Computed values

RbCuHfS$_{3}$ (rubidium copper hafnium sulfide) (No. 63); DFT (PBE); atomic volume 22.9 Å³ per atom
CsNaS (cesium sodium sulfide) (No. 129); DFT (r2SCAN); atomic volume 30.5 Å³ per atom; vs measured: volume 30.43 Å³/atom (diffraction)
europium(II) metasilicate (EuSiO$_{3}$) (No. 19); DFT (r2SCAN); atomic volume 14.1 Å³ per atom
BaIn$_{2}$O$_{4}$ (barium indium oxide) (No. 11); DFT (r2SCAN); atomic volume 16.4 Å³ per atom; vs measured: BaIn2O4 (P21/c): volume 14.68 Å³/atom (diffraction)
ZrCd (P4/nmm); DFT (r2SCAN); atomic volume 21.8 Å³ per atom
MoBe3 (R-3m); DFT (PBE); atomic volume 9.8 Å³ per atom
intermetallic YMnNi (No. 194); DFT (r2SCAN); atomic volume 18.9 Å³ per atom
GaSe$_{3}$S$_{3}$Cl$_{3}$ (No. 2); r2SCAN+D4; atomic volume 29.4 Å³ per atom
HfNiB (F-43m); DFT (PBE); atomic volume 13.3 Å³ per atom
Cd$_{3}$MnTe$_{4}$ (cadmium manganese telluride) (No. 25); r2SCAN+rVV10; atomic volume 33.6 Å³ per atom
Li$_{2}$Ce$_{2}$Si$_{3}$ (lithium cerium silicide) (No. 63); DFT (PBE); atomic volume 19.4 Å³ per atom
Ca$_{2}$Cr$_{2}$Si$_{2}$C (No. 139); r2SCAN+rVV10; atomic volume 17.1 Å³ per atom
KCuMnF$_{6}$ (potassium copper manganese fluoride) (No. 49); DFT (r2SCAN); atomic volume 13.8 Å³ per atom
Bi$_{2}$InS$_{4}$Cl (No. 12); r2SCAN+rVV10; atomic volume 23.2 Å³ per atom
Cs$_{2}$KSbBr$_{6}$ (No. 225); HSEsol; atomic volume 40.0 Å³ per atom
Na$_{3}$Be$_{3}$SiAs$_{2}$ (No. 187); DFT (r2SCAN); atomic volume 19.0 Å³ per atom